Calculated properties

Compound & Symmetry & System & Method & Remark & Calculated Eg [eV] & experiment \\
\hline
RbCdScN2 & P-4m2 & - & DFT-LDA & - & 0.45 & - \\
trigonal TiGeSi₂O₈ & P3m1 & - & GW (G0W0@PBE) & - & 7.09 & - \\
orthorhombic AgGaSeS & I2₁2₁2₁ & with the lattice vectors of AgInSeS & GGA-PBE & - & 0.27 & AgGaSeS (alloy, I-42d): band gap = 2.33 eV (nanostructure, UV-vis absorption edge extrapolation) \\
zinc-blende tin carbide & F-43m & - & WC & - & 0.69 & - \\
KYOS & Pmm2 & - & GGA-PBE & - & 1.65 & - \\
monoclinic Mg₂CuGeO₄ & Cm & uniaxially strained by +1.5% along [001] & r2SCAN+rVV10 & - & 0.00 & - \\
PbPdS2 & Imma & - & GGA-PBEsol & doubtful: the gap is so narrow that the bands may be crossed or inverted & 0.10 & - \\
Cd₂AsBr & - & isolated sheet, +0.8% in-plane uniaxial strain perpendicular to the shortest lattice vector & GGA-PBEsol & doubtful: the result may owe much to the strain of another method's geometry & 0.00 & - \\
rock-salt zinc oxide & - & -1% equibiaxial strain in (110) & GGA-PBE & - & 0.71 & unstrained ZnO (adamantine, P63mc): band gap = 3.3 eV (300 K) \\
Si4C & Cm & +1% biaxial strain in the (0001) plane, other dimensions held & r²SCAN & - & 0.00 & Si0.8C0.2 (alloy, amorphous): band gap = 2.0 eV (film, plasma-deposited from SiH4 and C2H4) \\
rhombohedral InAlGa₂O₆ & R3 & uniaxially strained by +3% along [1-100] & GGA-PBEsol & - & 2.16 & - \\
Janus SnSSe & P3m1 & P = 2 GPa & HSE & - & 1.14 & SnSSe (alloy, P-3m1): band gap = 1.59 eV (nanostructure, diffuse reflectance) \\